[r2SCAN+D4] tetragonal ordered Cd₀.₈Hg₀.₂Te [I-4] (remark: doubtful: it includes the strain energy of another functional's geometry): ΔE_f = -0.47 eV/atom
[DFT-PBE] orthorhombic Ti₂TaPd₃Si₃ [Amm2] (remark: doubtful: it includes the strain energy of another functional's geometry): ΔE_f = -0.73 eV/atom
[DFT (r2SCAN)] Ti2HfCN2 [Imm2]: ΔE_f = -1.66 eV/atom
[DFT (r2SCAN)] orthorhombic ordered In₀.₆Ga₀.₄As [Imm2]: ΔE_f = -0.40 eV/atom
[PET-OMat-S (machine-learned potential)] orthorhombic ordered In₀.₅Al₀.₅N [Pna2₁]: ΔE_f = -0.70 eV/atom
[DFT-PBEsol] orthorhombic IrRu₃ [Imm2]: ΔE_f = -0.04 eV/atom
[MACE-MPA-0 (machine-learned potential)] B33 ZrNi: ΔE_f = -0.45 eV/atom [experiment: formation enthalpy -97.1 kJ/mol (powder, calorimetry)]
[DFT-PBE] monoclinic Mg₃ZnCd₂S₃Se₃ [Cm]: ΔE_f = -0.98 eV/atom
[DFT-PBE] cubic Ti₄FeCo₃ [Im-3m]: ΔE_f = -0.41 eV/atom
[DFT-PBEsol] Mg2Sn3Ge3O8 [Pm]: ΔE_f = -1.57 eV/atom
[PET-OMat-S+D3(BJ) (machine-learned potential)] WMoS3Te [Pm]: ΔE_f = -0.76 eV/atom
[rev-vdW-DF2] monoclinic Mo₃ReS₅Te₃ [Cm] (remark: doubtful: it includes the strain energy of another functional's geometry): ΔE_f = -0.53 eV/atom
[DFT-PBEsol] trigonal Y₃ScIn₄Al₄N₁₂ [P3m1]: ΔE_f = -0.87 eV/atom
[DFT-PBEsol] δ-NbNi₃: ΔE_f = -0.34 eV/atom [experiment: formation enthalpy -130 kJ/mol (give or take 0.049, by calorimetry)]
[SevenNet-0+D3(BJ) (machine-learned potential)] Sc2AlGaO6 [R3]: ΔE_f = -3.07 eV/atom
[DFT-PBEsol] MoIr [P-6m2]: ΔE_f = -0.22 eV/atom
[PET-MAD-S 1.6 (machine-learned potential)] Rb4PdPtCl8 [I4/mmm]: ΔE_f = -1.63 eV/atom
[DFT (r2SCAN)] FeB-type TiSi [Pnma]: ΔE_f = -0.80 eV/atom [experiment: formation enthalpy -39.2 kcal/mol (298 K)]
[optB88-vdW] cubic NiRu₃Si₈ [Pm-3m]: ΔE_f = -0.20 eV/atom
[DFT-PBE] trigonal In₃Ga₃Sb₅P [P31m] (remark: doubtful: it includes the strain energy of another functional's geometry): ΔE_f = -0.13 eV/atom
[PBE+D3(BJ)] antiperovskite Sr₃PbO: ΔE_f = -1.53 eV/atom
[WC] rhombohedral CuIrO₃ [R-3c] (remark: doubtful: it includes the strain energy of another functional's geometry): ΔE_f = -0.61 eV/atom
[PW91] hexagonal YSeH [P-6m2]: ΔE_f = -1.48 eV/atom
[DFT-PBEsol] InGa5Al2P6Sb2 [Pm]: ΔE_f = -0.27 eV/atom